Within PET-OMat-S (machine-learned potential), a mercury-on-zinc substitution (next to 3 S and 1 Te) in S1 Se1 Te2 Zn4 [R3m, #160] (1 out of 16) is found to have an energy of substitution of 0.83 eV.
Within r²SCAN, manganese platinum germanide (MnPtGe) [P-6m2, #187] is found to have a magnetization M of 1.32 μ_B/atom. When MnPtGe (P-62c) is measured, the saturation moment per atom is 1.1 μB (powder, 1.8 K, SQUID magnetometry).
intermetallic WPt3Ni [C2/c, #15] was studied in SevenNet-0 (machine-learned potential), where its formation energy equals -0.27 eV atom⁻¹.
Within v2-sregTM, barium indium nitride (Ba9In4N) [P-1, #2] is found to have a N(E) within ~0.4 eV of E_F of 1.032 states/eV per atom.
An ultrathin sheet of I6 Li2 Te1 [R-3, #148] (2 monolayers) was studied in HSE06+D3, where its VBM depth below vacuum equals 6.86 eV.
intermetallic FeCoPd4 [P4/mmm, #123] was studied in r²SCAN, where its unit cell dimension a equals 2.728 angstrom, its lattice constant c equals 11.28 angstrom, its crystal density equals 10.69 g/cm^3, its ⟨d_NN⟩ equals 2.627 angstrom and its shortest nearest-neighbor distance equals 2.619 angstrom.
the Cl1 Cs1 O2 Rb1 (010) surface [Cm, #8] (9.7 Å thick film) was studied in LDA, where its computed E_g equals 0.00 eV.
Within r²SCAN-L, an arsenic-on-germanium substitution in tungsten germanide (WGe2) [I4/mmm, #139] (1 out of 18) (remark: doubtful: it includes the strain energy of another functional's geometry) is found to have an energy of substitution of 0.27 eV.
Y3Pd2Ga [P4/mmm] was studied in SevenNet-l3i5 (machine-learned potential), where its Hill shear modulus equals 17.25 GPa, its VRH Young's modulus equals 48.39 GPa, its elastic constant C11 equals 114.0 GPa, its elastic constant C12 equals 68.22 GPa, its elastic constant C13 equals 68.95 GPa and its elastic constant C33 equals 105.6 GPa.
Ba1 Mg2 S1 Te2 [Imm2, #44] was studied in PET-OMat-S (machine-learned potential), where its mixing enthalpy with respect to Immm BaMg2S3 and Immm BaMg2Te3 equals 32.62 meV/atom.
Within r²SCAN, a copper-on-nickel substitution in cobalt nickel boride (Co2NiB) [C2, #5] (1 out of 8) (remark: doubtful) is found to have an energy of substitution of 0.57 eV.
Br5 Ca4 P1 [C2/m, #12] was studied in LDA, where its directional harmonic mean hole mass ⟨1/m_h*⟩⁻¹ equals 0.820 m_0.
A slab model of the (10-10) surface of intermetallic Ti3In3Al2 (thickness: approx. 13 Å, indexing: ordered cell, substitution: Sn for outermost Al) was studied in HSE06, where its computed E_g equals 0.00 eV.
A neutral calcium-on-magnesium antisite defect (site 2 of 3) in calcium magnesium selenide (CaMg5Se6) [C2/m, #12] (36 atoms/cell) was studied in PBEsol, where its computed largest eigenvalue gap in the neighborhood of the Fermi level equals 2.300 eV and its computed energy gap between occupied and unoccupied states equals 2.300 eV.
The (010) face of barium indium antimonide (BaIn4Sb2) [C2/m, #12] (10.2 Å thick film) was studied in PBEsol, where its N(E) within ~0.2 eV of E_F equals 0.392 states/eV per atom.
Within PET-OMat-S+D3(BJ) (machine-learned potential), magnesium vanadium oxide (MgVO3) [Cmcm, #63] is found to have an incompressibility of 113 GPa.